Calculated properties

| crystal | symmetry | experimental value | theory | remark | result |
|---|---|---|---|---|---|
| YNbO$_4$ (yttrium niobate) | Cmmm | YNbO4 (C2/c): volume 12.22 Å³/atom (diffraction) | DFT (PBEsol) | - | atomic volume 13 A^3/atom |
| Ba3ZrRu2O9 | P-3m1 | - | MACE-MPA-0 (machine-learned potential) | without LO-TO splitting | maximum zone-center phonon frequency (no LO-TO splitting) 707 1/cm |